DFT results

r2SCAN meta-GGA predicts that Rh$_{5}$Sb (Cmmm) (remark: metallic, and in good metals electrons carry most of the heat) has a B/G of 2.41, a longitudinal speed of sound of 5.60 km/s, a shear wave velocity of 2.89 km/s, an average speed of sound of 3.24 km/s, a Debye temperature (Θ$_{D}$) of 394 K and a minimum phonon thermal conductivity of 1.1 W/mK. r²SCAN+U gives SrFeIrO5 (P-1) a B/G of 2.08, a longitudinal speed of sound of 4.80 km/s, a shear wave velocity of 2.60 km/s, an average speed of sound of 2.90 km/s, a Debye temperature (Θ$_{D}$) of 366 K and a minimum phonon thermal conductivity of 1.0 W/mK. r²SCAN+rVV10 predicts that C$_{18}$H$_{20}$N$_{2}$O$_{14}$S$_{2}$ (P$\bar{1}$) has a B/G of 3.82, a longitudinal speed of sound of 3.87 km/s, a shear wave velocity of 1.71 km/s, an average speed of sound of 1.93 km/s, a Debye temperature (Θ$_{D}$) of 271 K and a minimum phonon thermal conductivity of 0.91 W/mK. r2SCAN meta-GGA predicts that Hf2FePdSb2 (I-42d) has a B/G of 2.01, a longitudinal speed of sound of 4.74 km/s, a shear wave velocity of 2.59 km/s, an average speed of sound of 2.89 km/s, a Debye temperature (Θ$_{D}$) of 318 K and a minimum phonon thermal conductivity of 0.76 W/mK. r2SCAN meta-GGA gives germanium dioxide (GeO$_{2}$) (I4/m) a B/G of 2.41, a longitudinal speed of sound of 6.72 km/s, a shear wave velocity of 3.48 km/s, an average speed of sound of 3.89 km/s, a Debye temperature (Θ$_{D}$) of 515 K and a minimum phonon thermal conductivity of 1.5 W/mK. In experiments on GeO2 (amorphous), the transverse speed of sound is 2.21 km/s (290 K). In experiments on GeO2 (rutile, P42/mnm), the longitudinal speed of sound is 8.56 km/s (293 K, Hill average of single-crystal elastic constants, ultrasonic pulse). In experiments on GeO2 (tetragonal, P42/mnm), the Debye temperature is 870 K. r2SCAN meta-GGA predicts that Pd$_{3}$Pt$_{3}$Ga$_{2}$ (Pmmm) (remark: metallic, and in good metals electrons carry most of the heat) has a B/G of 3.57, a longitudinal speed of sound of 4.40 km/s, a shear wave velocity of 1.99 km/s, an average speed of sound of 2.24 km/s, a Debye temperature (Θ$_{D}$) of 272 K and a minimum phonon thermal conductivity of 0.77 W/mK. r2SCAN meta-GGA predicts that Ti$_{3}$Ni$_{3}$Ge$_{2}$Si (P$\bar{6}$2m) (remark: metallic, and in good metals electrons carry most of the heat) has a B/G of 1.89, a longitudinal speed of sound of 6.68 km/s, a shear wave velocity of 3.72 km/s, an average speed of sound of 4.14 km/s, a Debye temperature (Θ$_{D}$) of 519 K and a minimum phonon thermal conductivity of 1.4 W/mK. r2SCAN meta-GGA gives HfMnAu$_{4}$ (C2/m) (remark: metallic, and in good metals electrons carry most of the heat) a B/G of 3.17, a longitudinal speed of sound of 3.60 km/s, a shear wave velocity of 1.70 km/s, an average speed of sound of 1.91 km/s, a Debye temperature (Θ$_{D}$) of 218 K and a minimum phonon thermal conductivity of 0.57 W/mK. r²SCAN+rVV10 predicts that palladium ditelluride (PdTe$_{2}$) (Pnma) (remark: metallic, and in good metals electrons carry most of the heat) has a B/G of 2.45, a longitudinal speed of sound of 3.67 km/s, a shear wave velocity of 1.89 km/s, an average speed of sound of 2.11 km/s, a Debye temperature (Θ$_{D}$) of 216 K and a minimum phonon thermal conductivity of 0.49 W/mK. As measured, PdTe2 (layered transition metal dichalcogenide, P-3m1) has a Debye temperature of 212 K (single crystal, calorimetric, relaxation calorimetry). r2SCAN meta-GGA gives LiAlSi$_{4}$O$_{10}$ (P2/c) a B/G of 1.20, a longitudinal speed of sound of 6.87 km/s, a shear wave velocity of 4.31 km/s, an average speed of sound of 4.75 km/s, a Debye temperature (Θ$_{D}$) of 596 K and a minimum phonon thermal conductivity of 1.5 W/mK. r2SCAN meta-GGA predicts that NdOBr (P4/nmm) has a B/G of 1.30, a longitudinal speed of sound of 3.19 km/s, a shear wave velocity of 1.96 km/s, an average speed of sound of 2.17 km/s, a Debye temperature (Θ$_{D}$) of 230 K and a minimum phonon thermal conductivity of 0.50 W/mK. r²SCAN+rVV10 predicts that Ca$_{2}$AuBi (Fm$\bar{3}$m) has a B/G of 1.72, a longitudinal speed of sound of 3.37 km/s, a shear wave velocity of 1.93 km/s, an average speed of sound of 2.14 km/s, a Debye temperature (Θ$_{D}$) of 213 K and a minimum phonon thermal conductivity of 0.45 W/mK.